With PBEsol, we obtain for Fe$_{4}$Ni (C2/m, no. 12) a calculated band gap of 0.00 eV.
Calculations on Ga$_{4}$HfO$_{8}$ (C2/m, no. 12) (in the Ga$_{4}$GeO$_{8}$ lattice) with PBE0@PBE yield a calculated band gap of 5.88 eV.
Calculations on ordered Ge$_{0.8}$Si$_{0.2}$ (Imma, no. 74) with PBE0 yield a calculated band gap of 1.48 eV. Experimentally, Ge0.8Si0.2 (alloy, Fd-3m) has a band gap of 0.86 eV (single crystal).
Calculations on Ga$_{2}$Al$_{2}$AsP$_{3}$ (Fmm2, no. 42) with PBE+D4 yield a calculated band gap of 1.40 eV.
Calculations on ordered Si$_{0.5}$Sn$_{0.5}$ (I-4m2, no. 119) (under 6 GPa pressure) with rSCAN yield a calculated band gap of 0.00 eV.
With HSE06@PBE, we obtain for LiZnPS$_{4}$ (I-4, no. 82) (under 2 GPa pressure) a calculated band gap of 3.71 eV. Experiment gives LiZnPS4 (I-4) at ambient pressure an optical gap of 3.38 eV (at an unstated temperature).
With GW (G0W0@PBE), we obtain for rock-salt CaS (Fm-3m, no. 225) a calculated band gap of 4.00 eV. As measured, it has a band gap of 4.4 eV (indirect).
With HSE06@PBE, we obtain for a sheet of Sn2SbPCl2 a calculated band gap of 1.48 eV.